Calculated properties

| crystal | symmetry | system | functional | remark | highest Γ-point phonon frequency [cm⁻¹] | measured |
|---|---|---|---|---|---|---|
| CrB-type CaSi | Cmcm | - | GGA-PBEsol | without LO-TO splitting | 382 | CaSi (Cmcm): highest zone-centre phonon 355.9 cm⁻¹ (film, micro-Raman at room temperature) |
| AlB2-type ScB2 | - | P = 6 GPa | PET-MAD-S 1.6 (machine-learned potential) | without LO-TO splitting | 741 | - |
| Ta-Ru-Co compound TaRuCo2 | P4/mmm | - | GGA-PBE | without LO-TO splitting | 232 | - |
| NaCl-type SrSe | - | P = 4 GPa | GGA-PBEsol | without LO-TO splitting | 159 | SrSe (Fm-3m) at ambient pressure: zone-centre TO phonon 141 cm⁻¹ |
| tantalum phosphide TaP | I41md | P = 8 GPa | PET-OMAD-S (machine-learned potential) | without LO-TO splitting | 414 | TaP (I41md) at ambient pressure: highest zone-centre phonon 411 cm⁻¹ (single crystal, Raman at room temperature) |
| Nb-Cu compound NbCu | P63/mmc | - | MACE-MPA-0 (machine-learned potential) | without LO-TO splitting | 298 | - |
| strontiofluorite (SrF2) | - | biaxially strained by -2.4% in the (001) plane | PET-OMat-S (machine-learned potential) | without LO-TO splitting | 294 | unstrained SrF2 (fluorite, Fm-3m): highest zone-centre phonon 383 cm⁻¹ (300 K) |
| cadmium zinc germanide Cd2ZnGe | F-43m | - | GGA-PBEsol | without LO-TO splitting | 111 | - |
| B2 RuGa | Pm-3m | +2% biaxial strain in the (110) plane | GGA-PBEsol | without LO-TO splitting | 230 | - |
| MoPt2-type VPt2 | Immm | - | GGA-PBEsol | without LO-TO splitting | 235 | - |
| yttrium boride YB2 | P6/mmm | lattice parameters set to ScB2 values | GGA-PBEsol | without LO-TO splitting | 793 | - |
| Lu3InP | Pm-3m | - | PET-OMAD-S (machine-learned potential) | without LO-TO splitting | 392 | - |
| Ti-Mo compound TiMo3 | Cmmm | - | PET-OMAD-S (machine-learned potential) | without LO-TO splitting | 258 | - |
| D022 TiAl3 | I4/mmm | - | r²SCAN | without LO-TO splitting | 361 | - |
| yttrium scandium aluminum nitride YScAl2N4 | P4mm | - | PET-OMat-S (machine-learned potential) | without LO-TO splitting | 791 | - |
| cubic TaC | - | P = 5 GPa | GGA-PBEsol | without LO-TO splitting | 578 | - |
| B3N2As | I-4m2 | uniaxial strain ε = -1% along [100] | GGA-PBEsol | without LO-TO splitting | 997 | - |
| hafnium titanium niobium nitride Hf2TiNbN4 | I-4m2 | - | PET-MAD-S 1.6 (machine-learned potential) | without LO-TO splitting | 546 | - |
| Ti-Ta-Mo compound TiTaMo2 | P4mm | - | MACE-MPA-0 (machine-learned potential) | without LO-TO splitting | 254 | - |
| B3 ZnO | - | biaxially strained by +2.4% in the (001) plane | Tersoff (force field) | without LO-TO splitting | 708 | ZnO (P63mc): highest zone-centre phonon 552 cm⁻¹ (the silent B1 mode, at 10 K, by inelastic neutron scattering, on a single crystal) |
| CaF2-type CoSi2 | - | uniaxial strain ε = +1.5% along [001] | r²SCAN | without LO-TO splitting | 346 | - |
| scandium gallium aluminum nitride ScGaAl2N4 | P-42m | biaxially strained by +2.4% in the (001) plane | PW91 | without LO-TO splitting | 678 | - |
| scandium aluminum nitride ScAlN2 | P-4m2 | biaxially strained by -0.8% in the (001) plane | GGA-PBE | without LO-TO splitting | 653 | - |
| scheelite-type BaWO4 | I41/a | - | PET-OMAD-S (machine-learned potential) | without LO-TO splitting | 910 | highest zone-centre phonon 926 cm⁻¹ (scheelite, single crystal, 300 K, Raman scattering) |